HgCr2O4 (Fd-3m): theory against experiment

### Curie-Weiss temperature
| source | value | notes |
|---|---|---|
| r2SCAN+U | 65 K | calculated |
| experiment | -32 K | spinel |

### Volume
| source | value | notes |
|---|---|---|
| r2SCAN+U+rVV10 | 11.64 Å³/atom | calculated |
| GGA-PBEsol | 11.5 Å³/atom | calculated |
| r2SCAN+U | 11.75 Å³/atom | calculated |
| HSE | 11.63 Å³/atom | calculated |
| r²SCAN | 11.71 Å³/atom | calculated |
| GGA-PBE | 12 Å³/atom | calculated |
| r2SCAN+rVV10 | 11.6 Å³/atom | calculated |
| PBE0 | 11.63 Å³/atom | calculated |
| experiment | 11.53 Å³/atom | 293 K, diffraction |

### Lattice constant a
| source | value | notes |
|---|---|---|
| r²SCAN | 8.709 Å | calculated |
| experiment | 8.658 Å | powder |

### Density
| source | value | notes |
|---|---|---|
| r²SCAN | 7.47 g/cm³ | calculated |
| PBE0 | 7.52 g/cm³ | calculated |
| GGA-PBEsol | 7.6 g/cm³ | calculated |
| HSE | 7.52 g/cm³ | calculated |
| GGA-PBE | 7.29 g/cm³ | calculated |
| r2SCAN+U+rVV10 | 7.51 g/cm³ | calculated |
| r2SCAN+U | 7.44 g/cm³ | calculated |
| r2SCAN+rVV10 | 7.54 g/cm³ | calculated |
| experiment | 7540 kg/m³, or 7.54 g/cm³ | cubic F |